Computed values

Q: What does optB88-vdW give for La$_{3}$MoO$_{6}$ (R$\bar{3}$) (remark: not the ground state)?
A: The largest spin moment on one atom is 2.353 μB.

Task: estimate the hybrid DFT (HSE06) result for rutile VO$_{2}$ (P4$_{2}$/mnm) (at 5 gigapascals).
Answer: largest spin moment on one atom 0.886 μB

Task: estimate the PET-OMAD-S (machine-learned potential) result for TaZr$_{3}$C$_{2}$N$_{2}$ (Cmmm).
Answer: energy of formation -1.41 eV/atom

Task: estimate the hybrid DFT (HSE06) result for Mg2Cd3Se3Te2 (R3m) (-1.2% uniaxial strain along [0001]) (remark: without LO-TO splitting).
Answer: top optical phonon 317 cm-1

Q: What does HISS+SOC give for Na$_{2}$TlInBr$_{4}$ (P2/m)?
A: The computed band gap is 3.16 eV.

Task: estimate the DFT-LDA result for Ta3Sn (Pm-3n) (-1% uniaxial strain along [111]).
Answer: density of states within about 0.2 eV of the Fermi level 1.094 states/eV per atom

Task: estimate the TM result for Y$_{10}$ZnIn (I4/mmm).
Answer: density of states within about 0.4 eV of the Fermi level 1.431 states/eV per atom

Task: estimate the optPBE-vdW result for AuCu$_{5}$Sn$_{2}$ (I4/mmm).
Answer: energy of formation 0.06 eV/atom

Task: estimate the DFT (PBEsol) result for BaCuInSn (R3m) (cell parameters taken from BaPdInSn).
Answer: resistivity from phonons at 300 K (in the basal plane) 43.22 μΩ cm, resistivity from phonons at 300 K (along c) 107.1 μΩ cm, electron-phonon coupling constant λ 0.412 and electrons' mean free path at 300 K 6.731 nm

Task: estimate the GFN1-xTB (tight binding) result for SiGe (P$\bar{6}$m2).
Answer: volume 23.2 Å³/atom

Task: estimate the rev-vdW-DF2 result for TaNbTiSnS8 (P-1) (remark: doubtful: the cell and its end members may not have kept one structure).
Answer: energy of mixing from Nb2TiSnS8 and Ta2TiSnS8 in the P-1 structure -1.127 meV/atom

Q: What does hybrid DFT (HSE06) give for Ba$_{2}$ZrTiO$_{6}$ (C2/m) (cell parameters taken from Sr$_{2}$ZrTiO$_{6}$)?
A: The mean distance to the nearest neighbour is 2.130 Å and the mean distance from the Ba site to its 12 nearest neighbours is 2.833 Å.

Task: estimate the PET-OMAD-S (machine-learned potential) result for Ba$_{2}$ZrPbO$_{6}$ (I4/m) (remark: without LO-TO splitting).
Answer: top optical phonon 700 cm-1

In experiments on NiP2 (C2/c), the volume is 14.59 Å³/atom (diffraction).
Q: What does DFT (PBEsol) give for NiP$_{2}$ (Pnnm)?
A: The volume is 13.4 Å³/atom.

Q: What does hybrid DFT (HSE06) give for Y$_{2}$ScInN$_{4}$ (Cmmm) (at 7.5 gigapascals)?
A: The computed band gap is 1.89 eV.

Task: estimate the DFT (PBEsol) result for TaZrMn$_{4}$ (F$\bar{4}$3m) (remark: without LO-TO splitting).
Answer: top optical phonon 344 cm-1